Simulation summary

DFT-PBE predicts that monoclinic In3Au5O4 (No. 12) has a c-axis length of 6.257 angstrom, a density of 9.621 g/cc, an average distance from each atom to its closest neighbor of 2.142 angstrom and a lattice parameter β (conventional cell) of 112.9 deg.

DFT-r2SCAN gives tetragonal Cu3In4 (No. 139) (+3% biaxial strain in the (100) plane) a c-axis length of 28.46 angstrom, a density of 7.774 g/cc, an average distance from each atom to its closest neighbor of 2.740 angstrom, a shortest In–neighbor distance in the first coordination shell of 2.789 angstrom, a distance from In to its farthest first-shell neighbor of 3.754 angstrom and a relative change in the (100) interplanar spacing of -2.639 %.

DFT-r2SCAN gives hexagonal Pt6Ge2Si (No. 174) (-1.6% biaxial strain in the (11-20) plane) a c-axis length of 3.526 angstrom, a density of 16.34 g/cc, an average distance from each atom to its closest neighbor of 2.454 angstrom, a shortest Pt–neighbor distance in the first coordination shell of 2.375 angstrom, a distance from Pt to its farthest first-shell neighbor of 2.996 angstrom and a relative change in the (11-20) interplanar spacing of 3.068 %.

PBE+D3(BJ) gives rhombohedral ZrSeTe (No. 160) (remark: doubtful) a c-axis length of 19.79 angstrom.

Experimentally, unstrained Mn3TeO6 (Mg3TeO6 type, R-3) has a density of 5.31 g/cm³ (X-ray density). Experimentally, unstrained Mn3TeO6 (R-3) has a = 8.867, c = 10.673 Å (293 K, diffraction). DFT-PBEsol gives rhombohedral Mn3TeO6 (No. 148) (-1% uniaxial strain along [11-20]) a c-axis length of 10.74 angstrom, a density of 5.379 g/cc, an average distance from each atom to its closest neighbor of 1.993 angstrom, a shortest O–neighbor distance in the first coordination shell of 1.952 angstrom, a distance from O to its farthest first-shell neighbor of 2.436 angstrom and a ⟨ε_⊥⟩ of 0.385 %.

DFT-PBEsol predicts that tetragonal Na2TaNbO6 (No. 123) (-3% uniaxial strain along [100]) has a c-axis length of 7.926 angstrom, a density of 5.744 g/cc, an average distance from each atom to its closest neighbor of 2.106 angstrom, a shortest Nb–neighbor distance in the first coordination shell of 1.914 angstrom, a distance from Nb to its farthest first-shell neighbor of 1.982 angstrom and a ⟨ε_⊥⟩ of 0.433 %.

When unstrained InTe (I4/mcm) is measured, the density is 6.29 g/cm³ (298 K). PBE+D3(BJ) predicts that hexagonal InTe (No. 194) (+1.6% uniaxial strain along [11-20]) has a c-axis length of 17.52 angstrom, a density of 5.637 g/cc, an average distance from each atom to its closest neighbor of 2.825 angstrom, a shortest Te–neighbor distance in the first coordination shell of 2.860 angstrom, a distance from Te to its farthest first-shell neighbor of 2.868 angstrom and a ⟨ε_⊥⟩ of -0.404 %.

DFT-PBE predicts that hexagonal MgIn2GeO6 (No. 187) (at 16 GPa) has a c-axis length of 11.34 angstrom, a density of 6.269 g/cc, an average distance from each atom to its closest neighbor of 1.926 angstrom and a ⟨d⟩ from the Mg site to its 3 NNs of 1.949 angstrom.

DFT-PBEsol predicts that tetragonal Cu2CN2 (No. 139) (-2.25% biaxial strain in the (100) plane) has a c-axis length of 9.129 angstrom, a density of 4.747 g/cc, an average distance from each atom to its closest neighbor of 1.570 angstrom, a shortest N–neighbor distance in the first coordination shell of 1.240 angstrom, a distance from N to its farthest first-shell neighbor of 1.240 angstrom and a relative change in the (100) interplanar spacing of 2.877 %.

DFT-r2SCAN predicts that PbS2 (I4/mcm) (+1% biaxial strain in the (100) plane) has a c-axis length of 7.628 angstrom, a density of 6.258 g/cc, an average distance from each atom to its closest neighbor of 2.410 angstrom, a shortest S–neighbor distance in the first coordination shell of 2.072 angstrom, a distance from S to its farthest first-shell neighbor of 2.072 angstrom and a relative change in the (100) interplanar spacing of -1.185 %.

DFT-PBEsol predicts that tetragonal ZnHgS2 (No. 115) (+1.5% uniaxial strain along [100]) has a c-axis length of 5.630 angstrom, a density of 6.173 g/cc, an average distance from each atom to its closest neighbor of 2.389 angstrom, a shortest S–neighbor distance in the first coordination shell of 2.338 angstrom, a distance from S to its farthest first-shell neighbor of 2.535 angstrom and a ⟨ε_⊥⟩ of -0.495 %.

DFT-PBE gives hexagonal TaNb3N4 (No. 187) (+1.6% uniaxial strain along [11-20]) a c-axis length of 11.13 angstrom, a density of 9.899 g/cc, an average distance from each atom to its closest neighbor of 2.206 angstrom, a shortest Nb–neighbor distance in the first coordination shell of 2.205 angstrom, a distance from Nb to its farthest first-shell neighbor of 2.234 angstrom and a ⟨ε_⊥⟩ of -0.390 %.

DFT (LDA) predicts that rhombohedral CdZnSn2O6 (No. 146) (-0.75% biaxial strain in the (10-10) plane) has a c-axis length of 14.11 angstrom, a density of 7.231 g/cc, an average distance from each atom to its closest neighbor of 2.040 angstrom, a shortest O–neighbor distance in the first coordination shell of 2.014 angstrom, a distance from O to its farthest first-shell neighbor of 2.266 angstrom and a relative change in the (10-10) interplanar spacing of 0.709 %.

DFT-PBEsol gives rhombohedral ScInGa2O6 (No. 146) (-1.2% uniaxial strain along [1-100]) a c-axis length of 14.08 angstrom, a density of 6.030 g/cc, an average distance from each atom to its closest neighbor of 1.972 angstrom, a shortest Ga–neighbor distance in the first coordination shell of 1.938 angstrom, a distance from Ga to its farthest first-shell neighbor of 2.087 angstrom and a ⟨ε_⊥⟩ of 0.419 %.

DFT-PBEsol predicts that tetragonal RuWO5 (No. 107) (remark: doubtful) has a c-axis length of 8.663 angstrom.

DFT-r2SCAN gives HfZrO4 (P-4m2) (-3% biaxial strain in the (100) plane) a c-axis length of 5.059 angstrom, a density of 8.557 g/cc, an average distance from each atom to its closest neighbor of 2.067 angstrom, a shortest Zr–neighbor distance in the first coordination shell of 2.051 angstrom, a distance from Zr to its farthest first-shell neighbor of 2.107 angstrom and a relative change in the (100) interplanar spacing of 2.461 %.

DFT-PBEsol gives tetragonal Fe5Co2MnNi2 (No. 123) (-1% uniaxial strain along [100]) a c-axis length of 13.49 angstrom, a density of 8.644 g/cc, an average distance from each atom to its closest neighbor of 2.416 angstrom, a shortest Mn–neighbor distance in the first coordination shell of 2.423 angstrom, a distance from Mn to its farthest first-shell neighbor of 2.875 angstrom and a ⟨ε_⊥⟩ of 0.480 %.

DFT-PBE gives trigonal Re2Cr (No. 164) (-2.4% biaxial strain in the (10-10) plane) a c-axis length of 6.404 angstrom, a density of 17.11 g/cc, an average distance from each atom to its closest neighbor of 2.594 angstrom, a shortest Cr–neighbor distance in the first coordination shell of 2.594 angstrom, a distance from Cr to its farthest first-shell neighbor of 2.759 angstrom and a relative change in the (10-10) interplanar spacing of 2.291 %.

DFT-r2SCAN gives HfZr2TiO8 (I-42m) (-1.5% uniaxial strain along [100]) a c-axis length of 10.44 angstrom, a density of 6.812 g/cc, an average distance from each atom to its closest neighbor of 1.975 angstrom, a shortest Zr–neighbor distance in the first coordination shell of 2.044 angstrom, a distance from Zr to its farthest first-shell neighbor of 2.053 angstrom and a ⟨ε_⊥⟩ of 0.435 %.

DFT-PBE gives Mg2PBr (R3m) (-1% biaxial strain in the (11-20) plane) a c-axis length of 21.21 angstrom, a density of 2.365 g/cc, an average distance from each atom to its closest neighbor of 2.502 angstrom, a shortest Mg–neighbor distance in the first coordination shell of 2.388 angstrom, a distance from Mg to its farthest first-shell neighbor of 2.484 angstrom and a relative change in the (11-20) interplanar spacing of 0.692 %.

PBE+D3(BJ) gives O1-NiO2 (No. 164) (remark: doubtful) a c-axis length of 4.430 angstrom.

When unstrained MoB (tetragonal, I41/amd) is measured, the density is 8.77 g/cm³ (X-ray density). When unstrained MoB (α, MoB type, I41/amd) is measured, a = 3.11, c = 16.97 Å. DFT-PBEsol predicts that alpha-MoB (+2% uniaxial strain along [100]) has a c-axis length of 16.82 angstrom, a density of 8.630 g/cc, an average distance from each atom to its closest neighbor of 2.094 angstrom, a shortest B–neighbor distance in the first coordination shell of 1.857 angstrom, a distance from B to its farthest first-shell neighbor of 1.889 angstrom and a ⟨ε_⊥⟩ of -0.518 %.

In experiments on KHgSb (P63/mmc), a = 4.78, c = 10.22 Å (powder diffraction). DFT-PBEsol gives hexagonal KHgSb (No. 194) (remark: doubtful) a c-axis length of 10.07 angstrom.

rev-vdW-DF2 gives hexagonal B2NSb (No. 187) (remark: doubtful) a c-axis length of 6.292 angstrom.